Calculated properties

zinc-blende HgSe in No. 216 by PBE+D3 -> transverse optical phonon frequency at the Γ point 122 cm^-1; vs measured: zone-centre TO phonon = 130 cm⁻¹ (zinc blende, 298 K, resonance Raman scattering)
Ba2B10O17 in No. 2, on the r2SCAN structure by mBJ -> computed energy band gap 8.27 eV
HgCr2Se4 in No. 227 by DFT (PBEsol) -> longitudinal sound velocity 4.00 km/s, transverse sound velocity vt 1.91 km/s, Debye characteristic temperature 227 K; vs measured: Debye temperature = 540 K (spinel, high temperature range)
cubic perovskite BaTiO3 by rev-vdW-DF2 -> heat of formation -3.33 eV/atom; vs measured: BaTiO3 (P4mm): formation enthalpy = -1659.8 kJ/mol (298 K)
cotunnite-type SnCl2 by optB86b-vdW -> computed energy band gap 3.08 eV; vs measured: band gap = 3.9 eV (300 K, diffuse reflectance)
rock-salt RbI in No. 225, on the r2SCAN+rVV10 structure by G0W0 from PBE -> computed minimum direct energy gap 6.20 eV; vs measured: band gap = 6.2 eV (at an uncertain temperature)
ZrB12 in Fm-3m by DFT-LDA -> heat of formation -0.23 eV/atom
BaMgF4 in No. 36 by r2SCAN+D3 -> unit-cell edge length a 4.117 angstrom, cell length b 14.371 angstrom, unit-cell edge length c 5.792 angstrom; vs measured: a = 4.127, b = 14.514, c = 5.82 Å (250 K, diffraction, on the paper's own axes)
Zr2Co in No. 140 by r2SCAN0 -> total magnetic moment per atom 0.00 Bohr magnetons per atom
KAsSe2 in No. 9 by BEEF-vdW -> heat of formation -0.65 eV/atom
Ti2AlC MAX phase in No. 194 by r2SCANh -> total magnetic moment per atom 0.06 Bohr magnetons per atom
CeRhIn5 in No. 123 by revPBE+D3 -> unit-cell edge length a 4.632 angstrom, unit-cell edge length c 7.456 angstrom; vs measured: a = 4.656, c = 7.542 Å (single crystal, single-crystal diffraction)
zincospiroffite (Zn2Te3O8) by r2SCAN+rVV10 -> heat of formation -1.33 eV/atom; vs measured: formation enthalpy = -1722 kJ/mol (powder, 298.15 K, acid-solution calorimetry in 5 N HCl)
(NH4)6Sb4(SO4)3F12 in P3 by r2SCAN0 -> heat of formation -1.34 eV/atom
NaCl-type CaTe by vdW-DF-cx -> heat of formation -1.70 eV/atom; vs measured: formation enthalpy = -272.1 kJ/mol
LaVO4 in P21/c by revPBE+D3 -> volume per atom 13.9 A^3/atom; vs measured: volume = 13.91 Å³/atom (diffraction)
MgIn2S4 in Imma by HSEsol -> isotropic shear modulus 30.0 GPa, aggregate Young's modulus 79.9 GPa, isotropic transverse contraction ratio 0.333
Li3N in No. 191 by MACE-MPA-0 (a learned potential that was trained on PBE), at its own relaxed structure and not DFT's -> heat of formation -0.37 eV/atom; vs measured: formation enthalpy = -164 kJ/mol
D8m Cr5Si3 by DFT (r2SCAN) -> volume per atom 12.2 A^3/atom; vs measured: volume = 12.18 Å³/atom (diffraction)
pyrophanite (MnTiO3) in R-3 by PBE0 -> computed minimum direct energy gap 4.54 eV
dwornikite (NiSO4·H2O) by optB88-vdW -> volume per atom 9.5 A^3/atom; vs measured: volume = 9.50 Å³/atom (diffraction)
zinc-blende CuCl in No. 216 by HSE06+D3 (remark: of the electrons alone, at long wavelengths) -> optical refractive index 1.95, birefringence 0.000; vs measured: refractive index = 1.9613 (at 632.8 nm)
chalcopyrite ZnSnAs2 by r2SCAN+rVV10, corrected for spin-orbit coupling -> computed energy band gap 0.27 eV; vs measured: band gap = 0.7 eV
Bi6Cu3S10I in No. 62 by HSE06, corrected for spin-orbit coupling -> computed energy band gap 1.08 eV
ceria (CeO2) in Fm-3m by revTPSS -> isotropic shear modulus 78.0 GPa, aggregate Young's modulus 205 GPa, isotropic transverse contraction ratio 0.315, elastic stiffness constant C11 347 GPa, elastic stiffness constant C12 104 GPa, elastic stiffness constant C13 104 GPa; vs measured: shear modulus = 82.7 GPa (cubic fluorite, ceramic, ultrasonic shear sound speed and XRD density), Young's modulus = 215 GPa (polycrystal, nanoindentation), Poisson's ratio = 0.3 (fluorite, 298 K), C11 = 403 GPa (Brillouin scattering), C12 = 105 GPa (fluorite, single crystal, 298 K)
layered perovskite La2Ti2O7 in No. 4 by BLYP -> static relative permittivity 59.7; vs measured: static permittivity = 50 (ceramic)
xenotime YPO4 in No. 141, on the r2SCAN structure by hybrid DFT (HSE06) -> computed energy band gap 7.81 eV; vs measured: optical gap = 8.55 eV (powder, 7 K, exciton peak in VUV luminescence excitation spectrum)
monoclinic CrCl3 by rev-vdW-DF2 -> unit-cell edge length a 5.967 angstrom, cell length b 10.330 angstrom, unit-cell edge length c 6.083 angstrom, ∠(a, c) 108.49 °; vs measured: a = 5.959, b = 10.321, c = 6.114 Å (monoclinic layered, 298 K, single crystal diffraction, on the paper's own axes)
L12 LiAl3 by r2SCANh -> isotropic shear modulus 48.5 GPa, aggregate Young's modulus 118 GPa, isotropic transverse contraction ratio 0.221, elastic stiffness constant C11 152 GPa, elastic stiffness constant C12 29.8 GPa, elastic stiffness constant C13 29.8 GPa
YCd4O(BO3)3 in Cm, on the r2SCAN structure by HISS -> computed energy band gap 4.69 eV
antifluorite Mg2Sn in No. 225 by DFT (r2SCAN) -> static relative permittivity 22.1; vs measured: static permittivity = 23.75
Ti5Si3 in No. 193 by BLYP -> heat of formation -0.60 eV/atom; vs measured: formation enthalpy = -138.4 kcal/mol (298 K)